Computed values

In3Ga5As8 (space group R3m), at a pressure of 4 GPa by r2SCAN -> atomic volume 23.6 A^3/atom
Hf2ZrSe4Te2 (space group Cm), at a pressure of 8 GPa by r2SCAN+D3(BJ) -> atomic volume 23.1 A^3/atom
C2H12Ga2N2 (space group P21/c), at a pressure of 1 GPa by r2SCAN+D4 -> atomic volume 8.7 A^3/atom
TiNi2Al5 (space group Cm) by HSE06 -> atomic volume 14.0 A^3/atom
B2 PdCu (space group Pm-3m) by rSCAN -> atomic volume 13.3 A^3/atom; vs experiment: volume = 13.34 Å³/atom (diffraction)
Ti8SiGeC4S2 (space group Imm2), at 8 GPa by r2SCAN -> atomic volume 12.3 A^3/atom
Ag2HgSiS4 (space group Pmn21), -1.5% biaxial strain parallel to (001) by MACE-MPA-0 (machine-learned potential) -> atomic volume 22.8 A^3/atom
TaMoRh8 (space group Cmmm), -2% biaxial strain parallel to (001) by PBEsol -> atomic volume 13.8 A^3/atom
Sc6AlN7 (space group I4/mmm), at a pressure of 1.5 GPa by r2SCAN -> atomic volume 11.0 A^3/atom
Sc2CI2 (space group P-3m1) by r2SCAN+D3(BJ) -> atomic volume 23.1 A^3/atom
RbCuScF6 (space group P312) by MS-B86bl -> atomic volume 18.5 A^3/atom
CSe2 (space group P-3m1) by r2SCAN+rVV10 -> atomic volume 16.8 A^3/atom
MnFeNi2 (space group Pmmm) by SevenNet-l3i5 (machine-learned potential) (remark: not the ground state) -> atomic volume 11.3 A^3/atom
WC-type ZrTe by SCAN -> atomic volume 24.0 A^3/atom; vs experiment: volume = 23.68 Å³/atom (diffraction)
TiRuRhAl (space group F-43m) by PET-MAD-S 1.6 (machine-learned potential) -> atomic volume 13.9 A^3/atom
FeCo4Pd2Pt3 (space group Pmm2), at a pressure of 5 GPa by SevenNet-l3i5 (machine-learned potential) -> atomic volume 13.2 A^3/atom